zinc-blende CdSe [F-43m]; PET-OMAD-S (machine-learned potential); G_H: 14.72 GPa; Young's modulus E in the Hill approximation: 40.31 GPa; stiffness matrix element C11: 62.38 GPa; stiffness matrix element C12: 45.65 GPa; stiffness matrix element C44: 21.49 GPa; VRH Poisson's ratio: 0.369 [measured: CdSe (F-43m): Young's modulus = 53 GPa (film, on GaSb (211)B substrate, nanoindentation); CdSe (P63mc): shear modulus = 15.29 GPa (polycrystal, 295 K, from pulse-echo speeds of sound), Poisson's ratio = 0.37]
monoclinic In5N2P3 [Cm, monoclinic], -3% (11-20) biaxial strain, out-of-plane dimension fixed; PBEsol; density of states within about 0.2 eV of the Fermi energy: 0.081 states/eV per atom; E(ε) − E(0): 24.54 meV/atom; average in-plane stress (σ_xx + σ_yy)/2 (tensile > 0): -6.615 GPa
rhombohedral AsINNa [R3m, rhombohedral]; PBEsol; V/N: 19.0 A^3/atom
rhombohedral AlIn2O6Sc [R3, rhombohedral], +3% [1-100] uniaxial strain, lateral dimensions fixed; SevenNet-l3i5+D3(BJ) (machine-learned potential); E(ε) − E(0): 9.326 meV/atom; uniaxial normal stress (compression negative): 8.553 GPa
cubic O8SiSnZn4 [F-43m, cubic]; rigid-ion Morse (force field) (remark: without LO-TO splitting); highest phonon wavenumber at q = 0 (without LO–TO splitting): 918 cm-1
HfSnS2Se2, sheet; AM05 (remark: doubtful: it includes the strain energy of another functional's geometry); ΔH_f: -0.88 eV/atom
CdGeN2 [P3m1]; SevenNet-l3i5 (machine-learned potential); wavenumber of the lowest-lying optical phonon at the Brillouin zone centre (negative if imaginary): 91.85 cm-1
tetragonal AlInN2 [P-4m2, tetragonal]; PET-MAD-S 1.6 (machine-learned potential); B_0: 174 GPa
tetragonal FeTe; LDA; magnetization M: 0.69 μB/atom
trigonal CHfNNb [P3m1, trigonal]; PET-OMAD-S (machine-learned potential); B_0: 265 GPa
trigonal TaW2 [P-3m1, trigonal]; r2SCAN; density of states within about 0.2 eV of the Fermi energy: 0.421 states/eV per atom; mean Fermi velocity ⟨v_F⟩: 7.800 10⁵ m/s
wolframite InTaO4 [P2/c]; PBEsol; V/N: 12.1 A^3/atom [measured: volume = 11.98 Å³/atom (diffraction)]
orthorhombic Mo3ReS8 [Imm2, orthorhombic], (010)-plane biaxial strain: -1.5%; vdW-DF; density of states within about 0.4 eV of the Fermi energy: 0.255 states/eV per atom; E(ε) − E(0): 4.649 meV/atom; average in-plane stress (σ_xx + σ_yy)/2 (tensile > 0): -2.639 GPa
CdZnSi [P-6m2], at 12 GPa; LDA; density of states within about 0.2 eV of the Fermi energy: 0.343 states/eV per atom
SrSc2TiO6 [P4/mmm]; PBEsol; ΔH_f: -2.63 eV/atom
monoclinic Cr3O8W [Pm, monoclinic]; PBE; a: 4.823 angstrom; b-axis length: 2.941 angstrom; unit cell dimension c: 9.539 angstrom; crystal density: 5.741 g/cm³; mean nearest-neighbor separation: 1.904 angstrom; β angle of the conventional unit cell: 90.87 degrees